First-principles data

At the BEEF-vdW level, Al₄CuGe₂Y in R-3m, No. 166 shows an atomic volume of 19.2 Å³ per atom.
According to PBEsol, FePSb in Pmn2₁, No. 31 (same cell size and shape as RuSbP) has a Debye temperature derived from elastic moduli of 434.3 K.
At the r2SCAN level, NiO₄V in C2/m, No. 12 shows a shortest V nearest-neighbour distance of 1.623 Å and a maximum distance from V to its first-shell neighbors of 1.696 Å.
According to PET-OMat-S (machine-learned potential), Al₂AsIn₃P₄ in Imm2, No. 44 has a bulk modulus B_0 of 65 GPa.
At the PBEsol level, FeNi₆Pd in P4/mmm, No. 123 shows an atomic volume of 11.1 Å³ per atom.
According to r2SCAN+rVV10, HfS₂Se₂Zr in Pm, No. 6 has an energy relative to the Cm ordering of 0.016 meV/atom.
At the r2SCAN level, Hf₃Si₄Ta₃ in Amm2, No. 38 (+2% [100] uniaxial strain) shows a mean density of states in a window of roughly ±0.2 eV centred on E_F of 0.285 states/eV per atom, a strain energy E_s of 4.244 meV/atom and a σ (uniaxial, tension positive) of 4.182 GPa.
At the HSE06 level, manganese(II) oxide in Cm, No. 8 (pressurized to 8 GPa) shows a largest atomic spin magnetic moment of 4.408 Bohr magnetons. Measurements on MnO (Fm-3m) at ambient pressure find an ordered moment of 4.79 μB (for Mn).
According to r2SCAN, Ag2Te3 in Immm has an atomic volume of 28.8 Å³ per atom.
At the HSE06 level, cesium hexachlorotantalate in C2/m, No. 12 shows a unit-cell parameter a of 10.72 Å, a b lattice parameter of 7.759 Å, a length of lattice vector c of 8.359 Å, a density ρ of 3.039 g/cc, an avg. NN distance r_NN of 2.520 Å and a β (conventional cell) of 124.2 deg.
According to CHGNet 0.3.0 (machine-learned potential), L12 TiCo3 in Pm-3m has an atomic volume of 11.6 Å³ per atom. In experiments on TiCo3 (Pm-3m), the volume is 11.38 Å³/atom (diffraction).
At the PET-MAD-S 1.6 (machine-learned potential) level, AuCu2GaTe4 in Amm2 shows an atomic volume of 27.4 Å³ per atom.
According to OFR2, AlO₃Sb in Cm, No. 8 (same cell size and shape as SbGaO₃) has an electron band mass of 0.44 mₑ.
According to r2SCAN-L, Ir₄W in I4/m, No. 87 (same cell size and shape as WAu₄) has a mean density of states in a window of roughly ±0.2 eV centred on E_F of 1.051 states/eV per atom.
According to MGGAC, O₈SiWY₂ in I-4, No. 82 (remark: doubtful) has a harmonic average of the effective mass of holes over crystal directions of 4.184 mₑ.
According to r2SCAN, Ni₂Y in Fd-3m, No. 227 has an atomic volume of 15.0 Å³ per atom. Experimentally, Ni2Y (Fd-3m) has a volume of 15.26 Å³/atom (diffraction).